DFT results

* LiBeAs (space group P6₃/mmc): DFT (PBEsol) cell volume per atom 15.1 Å³ per atom [experimental value: LiBeAs (P4/nmm): volume = 14.57 Å³/atom (diffraction)]
* PdAuZn (space group I4mm): HSE06 hybrid DFT cell volume per atom 15.4 Å³ per atom
* MgTaPt₂ (space group P4/mmm): r2SCAN+D3(BJ)-ATM cell volume per atom 15.7 Å³ per atom
* Lu₂Al₂GaN₅ (space group R-3m): r2SCAN meta-GGA cell volume per atom 10.5 Å³ per atom
* NaLiTe (space group F-43m): r2SCAN meta-GGA cell volume per atom 27.8 Å³ per atom [experimental value: NaLiTe (Pnma): volume = 25.07 Å³/atom (diffraction)]
* InGa₅ScSb₇ (space group R3m): SG4 cell volume per atom 30.1 Å³ per atom
* SnPbYI₇ (space group Cm): PET-OMAD-S (machine-learned potential) cell volume per atom 39.9 Å³ per atom
* CuAl₃P₂Se₂ (space group P-4m2): PET-OMAD-S (machine-learned potential) cell volume per atom 20.8 Å³ per atom
* Ca₃MgTe₄ (space group Pm-3m): DFT (PBEsol) cell volume per atom 30.1 Å³ per atom
* FrCs₄HBr₄ (space group I4/m): DFT (PBEsol) cell volume per atom 44.5 Å³ per atom
* Ba2Zn4AlGaGe2 (space group Amm2): BEEF-vdW cell volume per atom 22.9 Å³ per atom
* SnGe₄Pb (space group P3m1): r2SCAN meta-GGA cell volume per atom 27.8 Å³ per atom